KInSe2 in No. 15 by HSEsol → calculated energy gap 2.50 eV; vs measured: KInSe2 (C2/c): band gap 2.71 eV (film, UV/visible spectroscopy)
cubic GaAs, with r2SCAN cell and atomic positions by r²SCANh → calculated energy gap 1.44 eV; vs measured: band gap 1.42 eV (sphalerite, 298 K)
BiTeCl in P63mc, on the r2SCAN+rVV10 structure by B3LYP → calculated energy gap 2.19 eV; vs measured: band gap 0.77 eV (an absorption edge that doping may raise slightly, at 5 K, by infrared transmission, on thin flakes)
chalcopyrite AgInSe2 in I-42d by AM05 → calculated energy gap 0.00 eV; vs measured: band gap 1.2 eV (powder, optical band gap)
orthorhombic Cs2SO4 by PBE0 → calculated energy gap 7.60 eV
pyrope (Mg3Al2Si3O12), with r2SCAN cell and atomic positions by HSE06 with spin-orbit coupling → calculated energy gap 7.06 eV; vs measured: band gap 8.7 eV (pyrope, 300 K, normal-incidence specular reflectance)
IrS2 in No. 62, with r2SCAN cell and atomic positions by DD-RSH-CAM with spin-orbit coupling → calculated energy gap 0.96 eV; vs measured: optical gap 0.9 eV (orthorhombic, polycrystal, p-type)
cubic perovskite TlMnCl3 by optB88-vdW → calculated energy gap 2.40 eV